Calculated properties

| formula | symmetry | method | remark | E_form [eV atom⁻¹] | experiment |
|---|---|---|---|---|---|
| Al₂Se₃ | Cc, monoclinic | AM05 | - | -0.78 | formation enthalpy -569 kJ/mol (298 K, thermochemical tables) |
| fergusonite LuTaO₄ | C2/c, monoclinic | AM05 | doubtful: it includes the strain energy of another functional's geometry | -3.30 | - |
| Au₂GeO₃ | Cc, monoclinic | r²SCAN | - | -0.69 | - |
| Y3AuAg2 | P-3m1 | r²SCAN | - | -0.55 | - |
| Ti2GeSi3 | P4/mmm | HSE06 | - | -0.30 | - |
| K2GeCl6 | I4/m | WC | doubtful: it includes the strain energy of another functional's geometry | -1.43 | - |
| In₃Ga₂As₂Bi₃ | R3m, rhombohedral | PET-MAD-S 1.6+D3(BJ) (machine-learned potential) | - | -0.14 | - |
| TaNbCN | R3m, rhombohedral | HSE06 | - | -0.92 | - |
| Zr₃Au₂Ga | P4/mmm, tetragonal | HSE06 | - | -0.53 | - |
| Ba₂CaSnTe₄ | P2/m, monoclinic | GGA-PBEsol | - | -1.34 | - |
| Be₂CdZnO₄ | P3m1, trigonal | r2SCAN+D3(BJ)-ATM | - | -1.95 | - |
| ScBi₃S₆ | R3̄, rhombohedral | rev-vdW-DF2 | doubtful: it includes the strain energy of another functional's geometry | -0.83 | - |
| MgY₂SnN₄ | I4̄2m, tetragonal | WC | doubtful: it includes the strain energy of another functional's geometry | -0.92 | - |
| TlGaPBi | Cc, monoclinic | HSE06 | - | -0.01 | - |
| Ti₄WCo₃ | P4/mmm, tetragonal | HSE06 | - | -0.06 | - |
| TiPd2 | Immm | SCAN+rVV10 | doubtful: it includes the strain energy of another functional's geometry | -0.73 | - |
| InGa₅P₃Sb₃ | P3m1, trigonal | r²SCAN | - | -0.24 | - |
| Ta3In3Al2 | P-62m | LDA | - | 0.09 | - |
| CaAg₂SiS₄ | I222, orthorhombic | TM | - | -0.86 | - |
| Ca₂AgGa | Fm3̄m, cubic | r²SCAN | - | -0.37 | - |
| TiV₂C₂ | R3̄m, rhombohedral | vdW-DF-cx | - | -0.70 | - |
| Li₂Tl₂STe₂Se | C2, monoclinic | r²SCAN | - | -0.65 | - |
| Cs₂TiF₆ | Fm3̄m, cubic | PET-MAD-S 1.6 (machine-learned potential) | - | -3.58 | - |
| NaLiHgF₆ | P312, trigonal | GGA-PBEsol | - | -1.75 | - |
| Ge₃In₂S₆ | R3m, rhombohedral | HSE06 | doubtful: it includes the strain energy of another functional's geometry | -0.35 | - |
| ScAsO4 | I41/a | MS2 | doubtful: it includes the strain energy of another functional's geometry | -2.31 | - |
| Zr₆CuSi₂ | P6̄2m, hexagonal | r²SCAN | - | -0.52 | - |
| MgSnPAs | Cc | LAK | - | -0.41 | - |
| Lu₅C | R3̄m, rhombohedral | SG4 | - | -0.14 | - |
| CsRbCl₂ | P4/mmm, tetragonal | LDA | - | -2.31 | - |
| Cd₃ZnTeS₃ | Pmm2, orthorhombic | HSE06 | - | -0.74 | - |
| BiSeO | I4/mmm, tetragonal | GGA-PBEsol | - | -0.83 | - |